Calculated properties

We ran vdW-DF2 on cubic La<sub>3</sub>Cu<sub>3</sub>Sb<sub>4</sub> (I-43d, #220) (ε<sub>biax</sub> = +1.5% in the (110) plane) and found that its energy at which optical absorption first reaches 10 per micrometre is 1.047 eV, its R at 589 nm is 57.89 %, its real refractive index (589 nm) is 4.062, its imaginary refractive index (589 nm) is 3.600, its real refractive index (193 nm) is 1.014 and its imaginary refractive index (193 nm) is 2.013.

We ran DFT (r2SCAN) on tetragonal Ba<sub>2</sub>CdO<sub>3</sub> (I4/mmm, #139) and found that its volume per atom is 19 Å³ per atom.

We ran PET-OMat-S (machine-learned potential) on orthorhombic Fe<sub>4</sub>Co<sub>3</sub>Ni (Pmmm, #47) and found that its volume per atom is 11 Å³ per atom.

We ran rev-vdW-DF2 on tetragonal LaPd<sub>2</sub>Al<sub>2</sub> (P4/nmm, #129) and found that its DOS within ~0.2 eV of E<sub>F</sub> is 0.728 states/eV per atom.

When Sr3PbHf2O9 (P-3m1) is calculated with DFT (PBEsol), the median optical transition energy E<sub>med</sub> is 7.547 eV and the hole conductivity effective mass (directional harmonic mean) is 1.205 m_0.

We ran BEEF-vdW on orthorhombic Fe<sub>2</sub>NiSn<sub>3</sub> (Cmmm, #65) and found that its DOS within ~0.2 eV of E<sub>F</sub> is 0.687 states/eV per atom, its electron spin polarization in an energy window around E<sub>F</sub> is -12.20 % and its maximum local spin moment is 1.777 μB.

We ran PBEsol+DMFT on tetragonal ScVSb (I4/mmm, #139) and found that its maximum long-time d-shell magnetic moment in the paramagnetic phase is 0.620 μB, its largest instantaneous d-shell magnetic moment is 2.034 μB and its quasiparticle mass renormalisation is 1.448.

When tetragonal RbCdCl<sub>2</sub>Br (P4/mmm, #123) (under uniaxial strain of -1% in the [001] direction) is calculated with CHGNet 0.3.0 (machine-learned potential), the volume per atom is 31 Å³ per atom.

We ran r2SCAN+rVV10 on orthorhombic IrCoRhAl<sub>4</sub> (Amm2, #38) (ε<sub>biax</sub> = +1% in the (001) plane) and found that its volume per atom is 14 Å³ per atom.

When trigonal Hf<sub>7</sub>W<sub>6</sub>O<sub>30</sub> (P3, #143) is calculated with DFT (PBEsol), the C33 is 190.7 GPa, the C44 is 80.74 GPa, the VRH Poisson's ratio is 0.252, the isotropic aggregate V<sub>P</sub> is 4.951 km s⁻¹, the transverse acoustic velocity v<sub>T</sub> in polycrystalline form is 2.852 km s⁻¹ and the Debye temperature Θ<sub>D</sub> from the average sound velocity is 393.8 K.

We ran r2SCAN+D4 on orthorhombic Al<sub>5</sub>Sb<sub>3</sub>Se<sub>3</sub> (Pmm2, #25) (under uniaxial strain of +2.4% in the [010] direction) and found that its electron band mass is 0.24 m_0.

We ran rVV10 on orthorhombic CO<sub>2</sub> (Pbcn, #60) (pressure: 1 GPa) and found that its electron band mass is 0.72 m_0.

We ran SevenNet-l3i5+D3(BJ) (machine-learned potential) on Ba1 Hf2 O6 Sr1 (P4/mmm, No. 123) and found that its volume per atom is 14 Å³ per atom.

When orthorhombic PbPdPt<sub>2</sub>O<sub>6</sub> (Cmmm, #65) is calculated with MACE-MPA-0 (machine-learned potential), the min. optical phonon freq. at Γ (imag. as negative) is 63.78 cm-1.

When hexagonal Ag<sub>2</sub>Pb<sub>3</sub> (P6<sub>3</sub>/mmc, #194) is calculated with DFT (PBEsol), the mass density is 10.63 g/cm^3, the mean nearest-neighbour (NN) spacing is 2.884 angstrom and the average distance from the Pb site to its first coordination shell is 3.091 angstrom.

We ran MS-B86bl on orthorhombic Pt<sub>2</sub>Ni<sub>3</sub>CuAl<sub>6</sub> (Amm2, #38) (remark: doubtful: it includes the strain energy of another functional's geometry) and found that its ΔE<sub>f</sub> is -0.7 eV/atom.

We ran r2SCAN+rVV10 on monoclinic C<sub>2</sub>H<sub>4</sub>N<sub>4</sub> (P2<sub>1</sub>/c, #14) (pressure: 1.5 GPa) (remark: doubtful) and found that its hole conductivity effective mass (directional harmonic mean) is 5.070 m_0.

When tetragonal Ca<sub>3</sub>Fe<sub>2</sub>O<sub>4</sub>Cl<sub>2</sub> (I4/mmm, #139) is calculated with DFT (r2SCAN), the ΔE<sub>f</sub> is -2.4 eV/atom.

When trigonal V<sub>3</sub>Se<sub>2</sub>Te<sub>4</sub> (P3m1, #156) is calculated with r2SCAN+D3(BJ), the volume per atom is 25 Å³ per atom.

When monoclinic Al<sub>4</sub>PAsSb<sub>2</sub> (Cm, #8) (under uniaxial strain of +1.5% in the [001] direction) is calculated with hybrid DFT (HSE06), the cell parameter a is 13.68 angstrom, the unit-cell parameter b is 4.127 angstrom, the lattice parameter c is 7.304 angstrom, the mass density is 3.738 g/cm^3, the mean nearest-neighbour (NN) spacing is 2.478 angstrom and the shortest As–neighbor distance in the first coordination shell is 2.462 angstrom.

In the lab, unstrained WO3 (P21/c) shows a volume of 13.22 Å³/atom (diffraction). We ran DFT (r2SCAN) on orthorhombic WO<sub>3</sub> (Pbcn, #60) (under uniaxial strain of +3.6% in the [001] direction) and found that its volume per atom is 14 Å³ per atom.

We ran DFT (r2SCAN) on trigonal Cd<sub>3</sub>Zn<sub>3</sub>Se<sub>5</sub>Te (P3m1, #156) (ε<sub>biax</sub> = -0.8% in the (0001) plane) and found that its electron band mass is 0.11 m_0.

When hexagonal MoP (P6<sub>3</sub>/mmc, #194) is calculated with DFT (PBEsol), the ΔE<sub>f</sub> is -0.7 eV/atom.

We ran r2SCAN-L on Ba2Pt3CuSn4 (P-4m2) (+4.5% uniaxial strain along [001], other dimensions held) and found that its DOS within ~0.2 eV of E<sub>F</sub> is 0.542 states/eV per atom.